{"compound": "RbKAuAs", "space_group": "#40", "system": "at 3 gigapascals", "method": "GGA-PBEsol", "remark": "doubtful", "average electronic part of the relative permittivity": 8.298, "static refractive index n(0) averaged over directions": 2.881}
{"compound": "L12 Pd3Sn", "space_group": "Pm-3m", "method": "HSE", "average volume per atom [A^3/atom]": 16.1, "measured": "volume = 15.71 Å³/atom (diffraction)"}